First-principles data

beta-cristobalite silicon dioxide (No. 122), (110) surface, 10.6 Å film | DFT (PBEsol) | conduction band minimum below the vacuum level 4.4 eV [experimental value: SiO2 (amorphous): electron affinity = 0.9 eV (300 K, approximate)]
Be4CuCd (F-43m), neutral Cu-on-Be antisite, 24-atom cell, from the pure elements | PET-MAD-S 1.6 (machine-learned potential) | formation energy E_f -0.3 eV
yttrium tetraboride (YB4) (No. 127), (100) surface, 10.6 Å film | r2SCAN meta-GGA (remark: doubtful: it includes the strain energy of another functional's geometry) | surface energy per unit area 2.6 J m-2
Ga5AlAs6 (No. 146), As_{Ga}^{×} (site 3 of 3), 48-atom cell | r2SCAN+rVV10 | largest on-site spin moment 0.000 Bohr magnetons
face-centered cubic metallic lithium, (001) surface, 17.2 Å film | r2SCAN meta-GGA | DOS near E_F (about ±0.2 eV) 0.469 states/eV per atom
Zr3C2N (P-31m), (10-10) surface, 9.7 Å film | DFT (PBEsol) | DOS near E_F (about ±0.2 eV) 0.437 states/eV per atom
Mg2CdZn2Te5 (Imm2), (010) surface, 6.7 Å film | DFT-LDA | ionization potential (IP) 5.6 eV
ThPt2 (No. 227) | DFT (PBEsol) | DOS near E_F (about ±0.4 eV) 0.749 states/eV per atom
orthorhombic germanium monoselenide, Vac_{Ge}^{×}, 32-atom cell | rev-vdW-DF2 | average displacement of first-nearest-neighbor atoms away from the defect site -0.068 angstrom | largest displacement of a host atom 0.274 angstrom
alpha-germanium monotelluride (No. 160), (11-20) surface, 10.4 Å film | BLYP | ionization potential (IP) 4.5 eV
SiSn (No. 44), Sn_{Si}^{×}, 32-atom cell | DFT (PBE) | average displacement of first-nearest-neighbor atoms away from the defect site 0.175 angstrom
WHf2VO8 (No. 21) | TPSS | magnetization M 0.2 μB per atom
Ge3Si3C2 (No. 156), Sb_{Ge} (next to 1 Ge and 3 Si), 1 in 12 | LAK (remark: doubtful: it includes the strain energy of another functional's geometry) | energy of substitution 1.6 eV
GaAl2As2P (No. 8), (010) surface, 6.0 Å film | DFT (PBE) | calculated band gap 0.4 eV
NbWS3Se (No. 12) | PBE+D3(BJ) | formation energy -1.0 eV/atom
Mg2GaAl3O8 (No. 166), Co_{Al}, 1 in 6 | r2SCAN meta-GGA | unit cell dimension a 5.740 angstrom | unit cell dimension c 14.22 angstrom | average bond length at the dopant site (6 nearest neighbors) 1.938 angstrom | relative change in volume per atom -0.025 %
β-antimony(III,V) oxide (No. 15) | PBEsol+D3(BJ) | formation energy -1.3 eV/atom [experimental value: Sb2O4 (phase not stated): formation enthalpy = -213 kcal/mol (298 K)]
K2Na3Cl5 (No. 139), (100) surface, 4.2 Å film | r2SCAN meta-GGA | conduction band minimum below the vacuum level 1.2 eV
D022 tantalum trialuminide (No. 139), (100) surface, 7.7 Å film | RPBE | vacuum work function 4.0 eV [experimental value: TaAl3 (phase not stated): work function = 3 eV (1500 K, approximate)]
zirconium silicon telluride (ZrSiTe) (No. 129) | HSE06 hybrid DFT | calculated band gap 0.0 eV
rock-salt strontium monoselenide (No. 225), As_{Se}, 1 in 16 | r2SCAN meta-GGA | calculated largest spacing between adjacent energy levels near the Fermi level 2.119 eV | calculated energy gap between occupied and unoccupied states 0.000 eV [experimental value: undoped SrSe (NaCl structure, Fm-3m): band gap = 3.81 eV (2 K, indirect, X-Gamma)]
Al2SeS, sheet | DFT (PBE) (remark: doubtful) | conduction band minimum below the vacuum level 3.9 eV
Y2InN3 (P-3m1) | WC | calculated largest spacing between adjacent energy levels near the Fermi level 1.244 eV | calculated energy gap between occupied and unoccupied states 1.244 eV
GeSiP2 (No. 8), free-standing 2D crystal, 1 layer | DFT-LDA | calculated band gap 1.6 eV
TiSnSe4 (P-3m1), neutral Sn-on-Ti antisite, 24-atom cell | DFT-LDA | DOS near E_F (about ±0.4 eV) 0.270 states/eV per atom
NbWS2Se2 (No. 187) | PBE+D3(BJ) (remark: doubtful) | DOS near E_F (about ±0.4 eV) 0.393 states/eV per atom
YScIn2N4 (No. 25) | HSE06 hybrid DFT | calculated band gap 2.4 eV
r-boron nitride (No. 160) | HSE06@PBE | calculated band gap 5.4 eV [experimental value: optical gap = 5.95 eV (3-layer polytype, 8 K, micro-photoluminescence)]
wurtzite tin monocarbide, (11-20) surface, 7.1 Å film, hydrogen-capped | PBE0@PBE | conduction band minimum below the vacuum level 1.3 eV
Zn5S2Se2Te (No. 44), (100) surface, 4.0 Å film | optB88-vdW | ionization potential (IP) 5.3 eV
LiTi2O4 (No. 44), H_{O} (site 3 of 4), 1 in 20 | r2SCAN meta-GGA | unit cell dimension a 3.824 angstrom | unit cell dimension b 4.046 angstrom | unit cell dimension c 8.974 angstrom | average bond length at the dopant site (5 nearest neighbors) 2.078 angstrom | relative change in volume per atom 0.193 %
Sr2RuNbO6 (I4/m) | DFT (PBEsol) | unit cell dimension a 5.577 angstrom | unit cell dimension c 7.948 angstrom